Computed values

Crystal  Space group  System  Theory  Remark  Result  experiment
BaCoV3O8  R-3m  -  PBE+U  -  formation energy -2.43 eV per atom  -
Sn3GeSi2N8  Pm  -1.2% biaxial strain in the (001) plane  PET-MAD-S 1.6 (machine-learned potential)  -  energy relative to the unstrained cell 2.250 meV/atom; mean in-plane stress, positive in tension -2.269 GPa  -
LaScN2  P4/mmm  on the lattice of LaLuN2  r2SCAN  doubtful  density of states within about 0.2 eV of the Fermi level 0.049 states/eV per atom  -
HfSi3C2Ge2  P3m1  -  PET-OMat-S (machine-learned potential)  -  bulk modulus 103 GPa  -
PtH4  I41md  +1% biaxial strain in the (001) plane  PBEsol  -  energy relative to the unstrained cell 0.370 meV/atom; mean in-plane stress, positive in tension 0.868 GPa  -
Hg6S2Se3Te  P3m1  -2% biaxial strain in the (0001) plane  LDA  -  volume 27.0 Å³ per atom  -
HfTi3N4Cl4  Cmm2  -  HSE03  -  calculated band gap 1.61 eV  -
CoPt2NiAl4  Amm2  -  PBEsol  -  bulk modulus 181 GPa  -
H2MnFeO4  Pmc21  -1.5% uniaxial strain along [010]  PET-OMat-S (machine-learned potential)  -  volume 8.8 Å³ per atom  -
Fe2S3  R-3c  -  PBE  doubtful  density of states within about 0.2 eV of the Fermi level 0.413 states/eV per atom  -
Ag3BrI2  P-3m1  -  PBE  -  volume 27.9 Å³ per atom  -
Co10B4CTe  I422  -2% biaxial strain in the (001) plane  MACE-MPA-0 (machine-learned potential)  -  volume 9.1 Å³ per atom  -
Fe13Mn3  P4/mmm  +0.75% biaxial strain in the (001) plane  PBEsol  -  strain normal to the (001) plane -0.792 %  -
LaTiAl2O6  R32  -  MACE-MPA-0 (machine-learned potential)  -  lowest optical phonon at the zone centre (negative if imaginary) -227.4 cm⁻¹  -
Mo2S2SeTe  P3m1  +1% uniaxial strain along [0001]  PBE0@PBE  -  calculated smallest direct gap 1.777 eV  -
NaBiSe2  R-3m  -  PBEsol  -  lowest optical phonon at the zone centre (negative if imaginary) 77.61 cm⁻¹  -
K2BaSi4  Ima2  -0.75% biaxial strain in the (001) plane  PBE  -  lattice constant a 9.960 Å; lattice constant b 19.05 Å; lattice constant c 9.038 Å; density 2.539 g/cm³; mean distance to the nearest neighbour 2.800 Å; shortest distance from Si to its first shell of neighbours 2.403 Å  -
InGa3As2Sb2  Cmm2  +2% biaxial strain in the (001) plane, other dimensions held  PBE  -  mean distance to the nearest neighbour 2.632 Å; shortest distance from In to its first shell of neighbours 2.710 Å; longest distance from In to its first shell of neighbours 2.823 Å  -
TaTi3Si2Ge2  Pmmm  -  PBE  -  volume 15.8 Å³ per atom  -
Fe3CoB2  Fmm2  -  LDA  -  magnetic moment 1.15 μB per atom  -
PtZnSeTe  P4/mmm  -  r2SCAN  -  formation energy -0.28 eV per atom  -
hexagonal Li3Sb  P63/mmc  -  PBE  -  volume 19.7 Å³ per atom  volume = 19.88 Å³/atom (diffraction)
MgZn5O6  P3m1  +1.5% biaxial strain in the (10-10) plane  PBEsol  -  volume 12.0 Å³ per atom  -
γ-InSe  -  at 3 GPa  PBE+D3(BJ)  -  lowest optical phonon at the zone centre (negative if imaginary) 40.69 cm⁻¹  -